formula	space group	theory	result	measured
CePt	Cmcm	revTPSS	spin moment of Ce 0.56 μB	-
Nb3Se5Cl7	P21/m	DFT-LDA	lattice constant a 7.472 Å; lattice constant b 12.403 Å; lattice constant c 7.871 Å; cell angle β 107.66 degrees	-
fluorite calcium difluoride	-	DFT (PBEsol)	bulk modulus 87 GPa	bulk modulus 86.3 GPa (isothermal)
δ-titanium dihydride	Fm-3m	revPBE+D3	energy of formation -0.56 eV/atom	formation enthalpy -130.3 kJ/mol (reaction calorimetry with H2 gas at 323 K)